Computed values

| crystal | space group | theory | volume [Å³/atom] | experimental value |
|---|---|---|---|---|
| 1T-HfS2 | P-3m1 | MACE-MPA-0+D3(BJ) (machine-learned potential) | 21.6 | - |
| LaYAl2O6 | P4/mmm | GGA-PBEsol | 10.3 | - |
| CoAu | No. 123 | r²SCAN | 14.6 | - |
| SnGeSe4 | No. 12 | PBE+D3(BJ) | 23.8 | - |
| Na3AsS4 | No. 114 | PBE+D3 | 21.9 | - |
| Cd2HgS2Te | No. 156 | GGA-PBEsol | 28.0 | - |
| In2AlGa3Sb2As4 | C2 | PET-OMAD-S+D3(BJ) (machine-learned potential) | 25.6 | - |
| Ga2Al2NP3 | No. 8 | MACE-MPA-0 (machine-learned potential) | 17.9 | - |
| TiNb2N3 | Cmcm | r²SCAN | 10.3 | - |
| tetragonal LaOCl | No. 129 | GGA-PBE | 19.9 | volume 19.46 Å³/atom (diffraction) |
| VTiSi4 | C2/m | r²SCAN | 13.5 | - |
| BiRuO3 | R3c | r²SCAN | 12.1 | - |
| PbGe | F-43m | PET-MAD-S 1.6 (machine-learned potential) | 32.3 | - |
| ScIn3O6 | No. 146 | MACE-MPA-0 (machine-learned potential) | 12.9 | - |
| MgZn2-type KAu2 | - | GGA-PBE | 23.8 | volume 22.34 Å³/atom (diffraction) |
| WTi5C6 | C2/m | LDA | 9.7 | - |